Simulation summary

We ran PBEsol on BiAs [F-43m] and found that its volume per atom is 36 Å³/atom.
We ran GFN1-xTB (tight binding) on normal spinel magnesium gallium oxide (under biaxial strain of -1% in the (001) plane) and found that its volume per atom is 11 Å³/atom.
When Ba$_2$RuVO$_6$ [P4/mmm, no. 123] is calculated with PBE, the volume per atom is 13 Å³/atom.
We ran MEAM (force field) on 3C-aluminium nitride (under biaxial strain of -2% in the (111) plane) and found that its volume per atom is 10 Å³/atom. Experiment gives unstrained AlN (P63mc) a volume of 10.43 Å³/atom (diffraction).